Computed values

| Compound | Space group | System | Method | Remark | Result | expt. |
|---|---|---|---|---|---|---|
| trigonal MgO2Zn(11-20) slab | P3m1 | 9.8-Å-thick slab | PBEsol+U | doubtful: it includes the strain energy of another functional's geometry | γ_surf 1.25 J/m2 | - |
| L11 CoPt(11-20) slab | - | 8.1-Å-thick slab | PBE | - | E_vac − EF 4.85 eV | - |
| antifluorite potassium sulfide(111) slab | - | 4.2-Å-thick slab | PBE | - | CBM depth below vacuum 1.30 eV | - |
| tetragonal CdMgTe2(110) slab | I-42d | 9.1-Å-thick slab | PBE+D3(BJ) | - | CBM depth below vacuum 3.55 eV | - |
| orthorhombic Ge3Si5 | Amm2 | Vac_Si^× defect (next to 2 Ge and 2 Si), Ge-rich case, periodic cell with 32 atoms | PBEsol | doubtful | defect formation enthalpy ΔHf 3.02 eV | - |
| rhombohedral CdSnTe2(11-20) slab | R-3m | 6.5-Å-thick slab | MACE-MPA-0 (machine-learned potential) | - | γ_surf 0.30 J/m2 | - |
| tetragonal tin dioxide | I4/m | - | PBEsol | - | cell volume per atom 15.1 A^3/atom | SnO2 (P42/mnm): volume 11.92 Å³/atom (diffraction) |
| CdI2-type magnesium chloride | - | Vac_Mg^× defect, 72-atom supercell at +1% (0001) epitaxial strain | LDA | - | total magnetization of the cell 1.995 μB; maximum local spin moment 0.270 μB | - |